CuFeSeTe [Pmm2] (+1.6% biaxial strain in the (001) plane, other dimensions held) was studied in DFT-LDA, where its DOS near E_F (about ±0.4 eV) equals 0.395 states/eV per atom and its largest atomic spin magnetic moment equals 2.894 μB.
WTi3Se5TeS2 [P3m1, no. 156] was studied in vdW-DF, where its DOS near E_F (about ±0.4 eV) equals 0.366 states/eV per atom.
TiV3O8 [C2/m, no. 12] was studied in DFT (PBEsol), where its DOS near E_F (about ±0.4 eV) equals 0.504 states/eV per atom, its spin polarization ratio near the Fermi energy equals 78.84 %, its shear modulus (VRH average) equals 113.7 GPa, its Hill-averaged Young's modulus equals 294.9 GPa, its largest atomic spin magnetic moment equals 0.769 μB and its Hill-averaged Poisson ratio equals 0.297.
Within LDA+SOC, InBNAs [P3m1, no. 156] (remark: doubtful: the cell's symmetry or starting geometry may have kept it from a lower structure) is found to have a DOS near E_F (about ±0.4 eV) of 0.253 states/eV per atom.
Within DFT (PBEsol), Te [C2/m, no. 12] (under 2 GPa) is found to have a DOS near E_F (about ±0.4 eV) of 0.539 states/eV per atom.
Ge8Si7C [Cm, no. 8] (uniaxial [001] strain of -1.6%) was studied in DFT (r2SCAN), where its DOS near E_F (about ±0.4 eV) equals 0.067 states/eV per atom.
Within DFT (r2SCAN), WMoTa2S8 [P3m1] is found to have a DOS near E_F (about ±0.4 eV) of 0.305 states/eV per atom.
Within LDA (VWN), MnCoNi2 [Pmmm] is found to have a DOS near E_F (about ±0.4 eV) of 1.375 states/eV per atom and a largest atomic spin magnetic moment of 2.597 μB.
Within DFT (PBE), WMo3N4 [Fdd2, no. 43] is found to have a DOS near E_F (about ±0.4 eV) of 0.458 states/eV per atom, a maximum zone-centre vibrational frequency of the computational cell of 606.6 1/cm and an energy relative to the C2/m ordering of -0.985 meV/atom.
Within SCAN, TaNbW2Se8 [Pmm2, no. 25] (biaxially strained by -2.4% in the (010) plane) is found to have a DOS near E_F (about ±0.4 eV) of 0.349 states/eV per atom.
Within DFT (PBEsol), HfWTi2O8 [Pm, no. 6] (biaxially strained by +0.5% in the (001) plane) (remark: doubtful) is found to have a DOS near E_F (about ±0.4 eV) of 0.424 states/eV per atom.
Within DFT (PBEsol), LiCuZr4Sb6 [I-42m, no. 121] (uniaxial [110] strain of -3%) is found to have a DOS near E_F (about ±0.4 eV) of 0.563 states/eV per atom and a uniaxial stress σ (positive in tension) of -2.514 GPa.
PtSSe [P3m1] (P3m1 order with 38% unlike pairs) was studied in PBE+D3(BJ), where its DOS near E_F (about ±0.4 eV) equals 0.205 states/eV per atom and its E_rel (reference: P-3m1 ordering, 25% unlike pairs) equals -4.303 meV/atom.
Nb2CN [Imma, no. 74] was studied in DFT (PBEsol), where its DOS near E_F (about ±0.4 eV) equals 0.373 states/eV per atom.
Within DFT (PBE), NaVO2 [C2/m, no. 12] is found to have a DOS near E_F (about ±0.4 eV) of 0.547 states/eV per atom, a maximum zone-centre vibrational frequency of the computational cell of 555.0 1/cm and a largest atomic spin magnetic moment of 1.334 μB. As measured, it has an ordered moment of 0.98 μB (powder, for V).
Within DFT (PBE), MgBi2O5 [Cmcm] is found to have a DOS near E_F (about ±0.4 eV) of 0.307 states/eV per atom.
FeB-type TiSi [Pnma] was studied in DFT (PBE), where its DOS near E_F (about ±0.4 eV) equals 0.422 states/eV per atom.
spinel MgNi2O4 was studied in DFT-LDA, where its DOS near E_F (about ±0.4 eV) equals 0.603 states/eV per atom, its spin polarization ratio near the Fermi energy equals 73.30 % and its largest atomic spin magnetic moment equals 0.725 μB.
Within DFT (PBEsol), La4Co3O10 [I4/mmm, no. 139] (remark: doubtful) is found to have a DOS near E_F (about ±0.4 eV) of 0.470 states/eV per atom, a spin polarization ratio near the Fermi energy of -63.32 % and a largest atomic spin magnetic moment of 1.441 μB.
TiTa2NbO8 [C2/m, no. 12] was studied in DFT (r2SCAN), where its DOS near E_F (about ±0.4 eV) equals 0.526 states/eV per atom.
Ti2NbMoS8 [C2/m] (-0.5% biaxial strain in the (100) plane) was studied in GFN1-xTB (tight binding), where its DOS near E_F (about ±0.4 eV) equals 0.924 states/eV per atom.
Within SCAN, TiWAl2 [P3m1, no. 156] is found to have a DOS near E_F (about ±0.4 eV) of 0.804 states/eV per atom.
Within rSCAN, Ti4Co7Ge3Si3 [R3m] (remark: doubtful: the average over energy may be far from the value at the Fermi level itself, and can even change the other way) is found to have a DOS near E_F (about ±0.4 eV) of 0.725 states/eV per atom.
NbW3S8 [Pmm2, no. 25] was studied in GFN1-xTB (tight binding), where its DOS near E_F (about ±0.4 eV) equals 0.310 states/eV per atom.